cubic ZrBaO3 (Pm-3m) by r²SCAN → volume 14.9 Å3/atom; vs expt.: volume = 14.73 Å³/atom (diffraction)
(11-20)-oriented AlGaAsSb surface (R3m), 8.3 Å film by LDA → surface formation energy 0.71 J/m2